First-principles data

| crystal | symmetry | functional | remark | highest zone-center phonon frequency [cm⁻¹] | expt. |
|---|---|---|---|---|---|
| stannous sulfate | Pnma | DFT-HSE06 | without LO-TO splitting | 1206 | - |
| lanthanum dioxymonocyanamide | Cmce | DFT-r2SCAN | without LO-TO splitting | 2015 | - |
| half-Heusler LiCdSb | - | r2SCAN+rVV10 | without LO-TO splitting | 245 | - |
| HgBe3Te4 | I-42m | DFT-r2SCAN | without LO-TO splitting | 486 | - |
| Cs2NaSbF6 | Fm-3m | DFT-r2SCAN | without LO-TO splitting | 443 | - |
| CaCd2As2 | P-3m1 | DFT-r2SCAN | without LO-TO splitting | 188 | - |
| K2Be2TeS4 | Cmcm | r2SCAN+rVV10 | without LO-TO splitting | 619 | - |
| lithium trifluoroberyllate | C2/c | r2SCAN+rVV10 | without LO-TO splitting | 942 | - |
| NaCu3Te2 | C2/m | DFT-r2SCAN | without LO-TO splitting | 214 | - |
| rhombohedral boron nitride | - | r2SCAN+D4 | without LO-TO splitting | 1375 | highest zone-centre phonon = 1366 cm⁻¹ (rhombohedral, ABC stacking, powder, Raman spectroscopy) |
| bismuth tantalate | P2/c | DFT-r2SCAN | without LO-TO splitting | 760 | - |
| KNaLi2(SO4)2 | P-3m1 | r2SCAN+rVV10 | without LO-TO splitting | 1163 | - |